First-principles data

formula; space group; case; lab value; theory; remark; highest-frequency Γ mode without LO–TO splitting [cm-1]
2H-TaS₂; -; at p = 1.5 GPa; TaS2 (2H, P63/mmc) at ambient pressure: highest zone-centre phonon = 400 cm⁻¹ (Raman spectroscopy); PBE+D3(BJ); without LO-TO splitting; 405
hexagonal ZrMoS₄; P6̄m2, #187; -2.4% (0001) biaxial strain, out-of-plane dimension fixed; -; PBE+D3(BJ); without LO-TO splitting; 441
cubic ZrN; F4̄3m, #216; -; -; PW91; without LO-TO splitting; 464
LiSbS2; R-3m; -; -; PBE; without LO-TO splitting; 285